We ran r²SCAN on Cd₃KO₄Rb (space group Cm) and found that its E_form is -1.24 eV atom⁻¹.

When K3CdH5 (space group I4/mcm) is calculated with r²SCAN, the ratio of bulk modulus to shear modulus is 1.38, the longitudinal wave velocity is 3.78 km/s, the shear sound velocity is 2.30 km/s, the mean sound speed is 2.54 km/s, the TD is 285 K and the minimum lattice thermal conductivity κ_min is 0.66 W m⁻¹ K⁻¹.

When Cr₃NRh (space group Pm3̄m) is calculated with r²SCAN, the Cr–N nearest-neighbor distance is 1.96 Å and the Cr–Rh nearest-neighbor distance is 2.78 Å.

When CaC2-type lutetium dicarbide is calculated with r²SCAN, the E_form is -0.31 eV atom⁻¹. Experimentally, it has a formation enthalpy of -117 kJ/mol, or -0.404 eV/atom (298 K).

We ran r²SCAN on BSbSc₃ (space group Pm3̄m) and found that its N(EF) with SOC is 0.51 per eV per atom.

When Ge₇La₃Ru₂ (space group Cmmm) is calculated with r²SCAN, the interband contribution to ε2 at 0.5 eV is 68, the interband contribution to ε2 at 0.75 eV is 44, the interband contribution to ε2 at 1 eV is 36, the interband contribution to ε2 at 1.25 eV is 25, the interband contribution to ε2 at 1.5 eV is 23 and the interband contribution to ε2 at 2 eV is 18.

We ran r²SCAN on Tb2O3 (space group Ia-3) (remark: 4f levels left out) and found that its dE_g/dP is 25.8 meV/GPa, its computed bandgap volume deformation potential αV is -3.93 eV, its computed direct band gap deformation potential ∂Eg,dir/∂ln V is -4.16 eV and its inverse volume compressibility is 153 GPa. In the lab, Tb2O3 (Ia-3) shows a bulk modulus of 148 GPa (C-type cubic bixbyite, powder, 300 K, high-pressure XRD).

When C₁₄H₁₂Cl₂N₂O (space group P1̄) is calculated with r²SCAN+rVV10, the computed minimum direct band gap is 2.48 eV.